{"formula": "AuSn2", "sg": "R-3m", "xc": "DFT-LDA", "lowest ω_opt(Γ) (< 0 if imaginary) [cm-1]": 105.4}
{"formula": "Mg2CdZnS4", "sg": "R3m", "xc": "r2SCAN meta-GGA", "lowest ω_opt(Γ) (< 0 if imaginary) [cm-1]": 69.48}
{"formula": "YCuSn", "sg": "P6_3mc", "xc": "HSE06 hybrid DFT", "lowest ω_opt(Γ) (< 0 if imaginary) [cm-1]": 100.6}
{"formula": "WC-type molybdenum monophosphide", "case": "ε_biax = +1% in the (11-20) plane", "xc": "HSE06 hybrid DFT", "lowest ω_opt(Γ) (< 0 if imaginary) [cm-1]": 408.2}
{"formula": "NaPt2Se3", "sg": "R-3m", "xc": "HSE06 hybrid DFT", "lowest ω_opt(Γ) (< 0 if imaginary) [cm-1]": 59.94}
{"formula": "Hf3Cu", "sg": "P4/mmm", "xc": "HSE06 hybrid DFT", "lowest ω_opt(Γ) (< 0 if imaginary) [cm-1]": 80.89}
{"formula": "Ca2Ag2SeTeF2", "sg": "P4mm", "case": "in the Sr2Ag2SeTeF2 lattice", "xc": "PBE0", "lowest ω_opt(Γ) (< 0 if imaginary) [cm-1]": 36.57}
{"formula": "NbP4", "sg": "C2/c", "xc": "PET-MAD-S 1.6 (machine-learned potential)", "lowest ω_opt(Γ) (< 0 if imaginary) [cm-1]": 132.1}
{"formula": "SrSe4", "sg": "Cmmm", "xc": "DFT (PBEsol)", "lowest ω_opt(Γ) (< 0 if imaginary) [cm-1]": -33.60}
{"formula": "double perovskite MgLa2GeO6", "case": "at 20 GPa", "xc": "PET-OMAD-S (machine-learned potential)", "lowest ω_opt(Γ) (< 0 if imaginary) [cm-1]": 108.4}
{"formula": "rhombohedral LaAlO3", "sg": "R-3c", "case": "+0.8% biaxial strain in the (10-10) plane", "xc": "r2SCAN meta-GGA", "lowest ω_opt(Γ) (< 0 if imaginary) [cm-1]": 50.10, "lattice thermal conductivity at room temperature, averaged over x, y and z [W/mK]": 9.905, "direction-averaged lattice contribution to the thermal conductivity at room temperature with every element isotopically pure [W/mK]": 9.914, "expt.": "unstrained LaAlO3 (R-3c): thermal conductivity = 9 W/(m K) (295 K)"}
{"formula": "MnIr2", "sg": "Cmmm", "xc": "HSE06 hybrid DFT", "lowest ω_opt(Γ) (< 0 if imaginary) [cm-1]": 98.14}
{"formula": "LiLaCoAl2", "sg": "P4/mmm", "xc": "DFT (PBEsol)", "lowest ω_opt(Γ) (< 0 if imaginary) [cm-1]": 65.80}
{"formula": "Nb4S3Se5", "sg": "P3m1", "case": "under uniaxial strain of -1.2% in the [1-100] direction", "xc": "r2SCAN+D3(BJ)", "lowest ω_opt(Γ) (< 0 if imaginary) [cm-1]": 11.84}
{"formula": "Li7O2Cl3", "sg": "I4/mmm", "xc": "DFT (PBEsol)", "lowest ω_opt(Γ) (< 0 if imaginary) [cm-1]": 104.9, "average ε∞": 3.156, "polarization-averaged long-wavelength refractive index": 1.776, "birefringence (ne − no)": -0.004}
{"formula": "ZrMoSi", "sg": "Fmmm", "xc": "PET-OMAD-S (machine-learned potential)", "lowest ω_opt(Γ) (< 0 if imaginary) [cm-1]": 137.3}